Calculated properties

Formula	Space group	Theory	Result	experimental value
KPrF₄	Pnma, no. 62	r2SCAN	ion-clamped dielectric constant 2.32; ionic permittivity 4.72; optical index n 1.52; birefringence Δn 0.030; reflectance in the transparent region below the gap 0.043; electronic polarizability αe 6.73 Å³ per formula unit	-
Cs₂Zr(IO₃)₆	R3̄, no. 148	HSE06	ion-clamped dielectric constant 3.45; optical index n 1.86; birefringence Δn 0.023; reflectance in the transparent region below the gap 0.090; electronic polarizability αe 51.5 Å³ per formula unit	-
SrCaV₂O₆	Pmc2₁, no. 26	HSE06	ion-clamped dielectric constant 5.81; optical index n 2.41; birefringence Δn 0.108; reflectance in the transparent region below the gap 0.171; electronic polarizability αe 16.4 Å³ per formula unit	-
Cs₂Pt	P6₃/mmc, no. 194	r2SCAN	ion-clamped dielectric constant 6.23; ionic permittivity 19.8; optical index n 2.50; birefringence Δn 0.119; reflectance in the transparent region below the gap 0.183; electronic polarizability αe 17.3 Å³ per formula unit	-
Li₄TaN₃	Ibca, no. 73	r2SCAN	ion-clamped dielectric constant 4.79; ionic permittivity 5.18; optical index n 2.19; birefringence Δn 0.093; reflectance in the transparent region below the gap 0.139; electronic polarizability αe 11.1 Å³ per formula unit	-
zincblende BeSe	-	r2SCAN	ion-clamped dielectric constant 5.57; ionic permittivity 1.90; optical index n 2.36; birefringence Δn 0.000; reflectance in the transparent region below the gap 0.164; electronic polarizability αe 4.96 Å³ per formula unit	electronic permittivity 6.1
C7H5NdO7S	P-1	HSE06	ion-clamped dielectric constant 2.93; optical index n 1.71; birefringence Δn 0.315; reflectance in the transparent region below the gap 0.069; electronic polarizability αe 21.0 Å³ per formula unit	-
Ga2I3	P21/c	HSE06	ion-clamped dielectric constant 5.22; optical index n 2.29; birefringence Δn 0.071; reflectance in the transparent region below the gap 0.153; electronic polarizability αe 25.6 Å³ per formula unit	-
Cs₂CuNbSe₄	Fddd, no. 70	HSE06	ion-clamped dielectric constant 4.43; optical index n 2.10; birefringence Δn 0.332; reflectance in the transparent region below the gap 0.126; electronic polarizability αe 33.5 Å³ per formula unit	-
Bi₁₆O₂₅	I4̄2m, no. 121	HSE06	ion-clamped dielectric constant 10.1; optical index n 3.18; birefringence Δn 0.947; reflectance in the transparent region below the gap 0.273; electronic polarizability αe 123 Å³ per formula unit	-
β-GaS	P6₃/mmc, no. 194	HSE06	ion-clamped dielectric constant 5.75; optical index n 2.40; birefringence Δn 0.327; reflectance in the transparent region below the gap 0.169; electronic polarizability αe 6.30 Å³ per formula unit	electronic permittivity 5.3 (hexagonal, along c), refractive index 2.715 (at 633 nm)
dolomite-type BaTi(BO3)2	R-3	r2SCAN	ion-clamped dielectric constant 3.82; ionic permittivity 12.9; optical index n 1.95; birefringence Δn 0.230; reflectance in the transparent region below the gap 0.104; electronic polarizability αe 13.9 Å³ per formula unit	-
Ca₂MoO₄	Pbca, no. 61	r²SCAN+U and HSE06	ion-clamped dielectric constant 4.50; ionic permittivity 11.0; optical index n 2.12; birefringence Δn 0.139; reflectance in the transparent region below the gap 0.129; electronic polarizability αe 11.9 Å³ per formula unit	-
CdZnSi₂As₄	I4̄, no. 82	HSE06	ion-clamped dielectric constant 10.5; optical index n 3.24; birefringence Δn 0.013; reflectance in the transparent region below the gap 0.279; electronic polarizability αe 32.9 Å³ per formula unit	-
beta-V₂O₅	P2₁/m, no. 11	HSE06	ion-clamped dielectric constant 5.39; optical index n 2.32; birefringence Δn 0.461; reflectance in the transparent region below the gap 0.158; electronic polarizability αe 11.1 Å³ per formula unit	V2O5 (Pmmn): electronic permittivity 4, refractive index 2.42
MnHfO₃	R3̄, no. 148	HSE06	ion-clamped dielectric constant 4.05; optical index n 2.01; birefringence Δn 0.088; reflectance in the transparent region below the gap 0.113; electronic polarizability αe 7.34 Å³ per formula unit	-